monoclinic mercuric molybdate [C2/c, no. 15], +2.4% uniaxial strain along [100]; r2SCAN; unit-cell parameter b 6.010 Å; lattice parameter c 5.114 Å; mass density 7.279 g/cc; ⟨dNN⟩ 1.853 Å; shortest O–X distance (X in the first shell) 1.724 Å; longest center-to-vertex distance in the O coordination polyhedron 2.416 Å; vs experiment: HgMoO4 (C2/c): a = 11.282, b = 6.055, c = 5.154 Å (structure determination, on the paper's own axes)
monoclinic KAsF4 [C2, no. 5], +0.75% biaxial strain in the (001) plane; r2SCAN; unit-cell parameter b 4.577 Å; lattice parameter c 6.080 Å; mass density 3.068 g/cc; ⟨dNN⟩ 1.982 Å; longest center-to-vertex distance in the As coordination polyhedron 1.929 Å; out-of-plane strain ε⊥ for the (001) orientation -0.823 %
monoclinic PNO2F6 [C2/m, no. 12], at 3 GPa; HSE06+D3; unit-cell parameter b 5.490 Å; lattice parameter c 4.741 Å; mass density 2.912 g/cc; ⟨dNN⟩ 1.462 Å
GaCl3 [P-1], at 1.5 GPa; r2SCAN+D3(BJ); unit-cell parameter b 6.246 Å; lattice parameter c 6.332 Å; mass density 3.005 g/cc; relative change in volume ΔV/V0 -15.95 %; vs experiment: GaCl3 (triclinic, P-1) at ambient pressure: density = 2.47 g/cm³
monoclinic Sr2HgO2Cl2 [C2/m, no. 12], -1% biaxial strain in the (001) plane; r2SCAN; unit-cell parameter b 3.934 Å; lattice parameter c 7.753 Å; mass density 5.192 g/cc; ⟨dNN⟩ 2.436 Å
monoclinic RbAuSeO2 [C2/c, no. 15]; r2SCAN (remark: doubtful: two programs disagree under PBEsol); unit-cell parameter b 12.31 Å; average distance from the O site to its 2 nearest neighbors 1.906 Å
orthorhombic PtAgC4N4 [Cmcm, no. 63]; r2SCAN+D3(BJ) (remark: doubtful: two programs disagree under rVV10); unit-cell parameter b 10.48 Å; lattice parameter c 6.493 Å
LiTaO3 [C2/m]; r2SCAN (remark: doubtful: two programs disagree under PBEsol); unit-cell parameter b 8.352 Å; conventional unit cell angle β 91.55 deg
TiGeP2O [Cc]; HSE06 (remark: doubtful: two programs disagree under PBEsol); unit-cell parameter b 6.730 Å
triclinic InAu2AsS4 [P1, no. 1], at 6 GPa; PBEsol (remark: doubtful); unit-cell parameter b 5.920 Å
monoclinic CsAlSe3 [Cc, no. 9]; HSE06; unit-cell parameter b 13.33 Å; lattice parameter c 6.816 Å; mass density 3.771 g/cc; ⟨dNN⟩ 2.642 Å; conventional unit cell angle β 113.3 deg; shortest Cs–X distance (X in the first shell) 3.716 Å
orthorhombic niobium disilicide [Cmcm, no. 63]; r2SCAN (remark: doubtful: two programs disagree under PBEsol); unit-cell parameter b 14.26 Å
monoclinic Pb2Sn2Se2TeS [Cm, no. 8], -1.6% uniaxial strain along [010]; HSE06; unit-cell parameter b 4.261 Å
V2O5 [P-1]; rVV10; unit-cell parameter b 6.621 Å; mass density 3.274 g/cc; ⟨dNN⟩ 1.686 Å; vs experiment: V2O5 (Pmmn): density = 3367 kg/m³ (298 K)
HfAg [Pmma]; r2SCAN (remark: doubtful); unit-cell parameter b 2.995 Å
monoclinic Ge3O4 [P21/c, no. 14]; r2SCAN+rVV10; unit-cell parameter b 4.490 Å; lattice parameter c 5.310 Å; mass density 5.250 g/cc; ⟨dNN⟩ 1.885 Å; conventional unit cell angle β 94.21 deg; shortest Ge–X distance (X in the first shell) 1.881 Å
orthorhombic BTe [Fmm2, no. 42]; r2SCAN+D3(BJ) (remark: doubtful); unit-cell parameter b 15.51 Å
monoclinic wolframite-type copper(II) tungstate; PBEsol (remark: not the ground state; doubtful); unit-cell parameter b 5.525 Å; lattice parameter c 5.030 Å
orthorhombic CuSiSO2 [Pmc21, no. 26], at 4 GPa; r2SCAN+D3(BJ) (remark: doubtful: two programs disagree under rVV10); unit-cell parameter b 5.814 Å